DFT results

When unstrained AlN (hexagonal, P63mc) is measured, the static permittivity is 9.1. wurtzite aluminium nitride (space group P6₃mc, no. 186) (+2% uniaxial strain along [0001]) was studied in PBEsol, where its static dielectric constant equals 8.8.
Within PBEsol, hafnium germanate (space group P4̄m2, no. 115) (remark: doubtful) is found to have a calculated band gap of 1.16 eV.
Within PBE, ordered Ga₀.₇₅Al₀.₂₅P₀.₅Sb₀.₅ (space group Amm2, no. 38) is found to have a lowest optical phonon at the zone centre (negative if imaginary) of 45.55 cm⁻¹.
Hf₂PtNiGe₂ (space group P4̄m2, no. 115) (+2% biaxial strain in the (001) plane) was studied in r²SCAN, where its energy relative to the unstrained cell equals 9.991 meV/atom and its mean in-plane stress, positive in tension equals 4.507 GPa.
trigonal tellurium (+2.4% biaxial strain in the (0001) plane, other dimensions held) was studied in PBE+D3(BJ), where its lowest optical phonon at the zone centre (negative if imaginary) equals 81.28 cm⁻¹.
An atomically thin sheet of ScSbTe₃ was studied in PBEsol, where its calculated smallest direct gap equals 1.026 eV.
Within PBEsol, Pb₃Hg₂Te₅ (space group C2/m, no. 12) is found to have a volume of 30.8 Å³/atom.
Within PBE, KMoS₂ (space group P1̄, no. 2) is found to have a calculated smallest direct gap of 0.895 eV.
Within r²SCAN, potassium metatantalate (space group Pm3̄m, no. 221) (-4.5% uniaxial strain along [111], other dimensions held) is found to have an energy relative to the unstrained cell of 30.07 meV/atom and a uniaxial stress, positive in tension of -17.41 GPa.
Within vdW-DF, GaAl2P2N (space group Imm2) is found to have a hole mass (harmonic mean over directions) of 0.319 m_e, a shear modulus (Hill average) of 55.95 GPa and a Young's modulus (Hill average) of 138.6 GPa.
Li₂RuAl (space group F4̄3m, no. 216) was studied in PET-MAD-S 1.6 (machine-learned potential), where its bulk modulus equals 87 GPa.
In the lab, unstrained AgO4I (I41/a) shows a volume of 14.51 Å³/atom (diffraction). Within PBE+D3(BJ), AgO₄I (space group I4̄2m, no. 121) (+0.8% biaxial strain in the (001) plane) is found to have a volume of 16.5 Å³/atom.
In2Pb (space group Fm-3m) (on the lattice of Mg2Pb) was studied in SCAN (remark: doubtful), where its density of states within about 0.2 eV of the Fermi level equals 0.196 states/eV per atom.
An atomically thin sheet of In₆TeSSe₄ was studied in PBEsol, where its calculated smallest direct gap equals 1.505 eV.
Within SevenNet-l3i5 (machine-learned potential), TiMo₂NiGe₈ (space group Pm, no. 6) (-1% biaxial strain in the (010) plane) is found to have a volume of 16.3 Å³/atom.
Within PBEsol, In₂NSb (space group R3m, no. 160) (-1.5% uniaxial strain along [11-20]) (remark: doubtful) is found to have a mean Fermi velocity of 5.271 10⁵ m/s.
Cu2FI (space group P3m1) was studied in PBEsol (remark: doubtful), where its lattice constant c equals 5.313 Å.
Within PBEsol, GaAl₅P₆ (space group P3m1, no. 156) is found to have a volume of 20.4 Å³/atom.
Within PBEsol, EuGaO₃ (space group C2/m, no. 12) is found to have a shortest distance from Eu to its first shell of neighbours of 2.302 Å and a longest distance from Eu to its first shell of neighbours of 2.396 Å.
In the lab, GaP0.5As0.5 (alloy, F-43m) shows a band gap of 2.0 eV (300 K). CuAu-ordered GaP₀.₅As₀.₅ was studied in HSE06, where its calculated band gap equals 1.72 eV.
Within PBE, Sr₂CaO₃ (space group P3̄m1, no. 164) (+2.4% biaxial strain in the (0001) plane, other dimensions held) is found to have a mean distance to the nearest neighbour of 2.570 Å, a shortest distance from Ca to its first shell of neighbours of 2.528 Å and a longest distance from Ca to its first shell of neighbours of 2.528 Å.
Within WC, Sr₂PdO₃ (space group Immm, no. 71) (-1% uniaxial strain along [001]) is found to have an energy relative to the unstrained cell of 1.271 meV/atom and a uniaxial stress, positive in tension of -2.773 GPa.
Within LDA, ZrVSi₂ (space group Pmmm, no. 47) is found to have a volume of 14.7 Å³/atom.
Si₈C₇Ge (space group Pm, no. 6) (-1.5% uniaxial strain along [010]) was studied in PBEsol, where its density of states within about 0.4 eV of the Fermi level equals 0.093 states/eV per atom, its energy relative to the unstrained cell equals 2.917 meV/atom and its uniaxial stress, positive in tension equals -5.108 GPa.